Task: estimate the SevenNet-0 (machine-learned potential) result for a 2D sheet of GeSc$_2$S$_2$Te$_2$ (biaxial strain ε$_∥$ = +1%).
Answer: E(ε) − E(0) 1.447 meV/atom and mean normal membrane stress (tension positive) 1.191 N/m

Q: What does revPBE give for Ge [Ia-3]?
A: The average volume per atom is 23.3 Å^3/atom.
As measured, Ge (Fd-3m) has a volume of 22.64 Å³/atom (298 K, diffraction).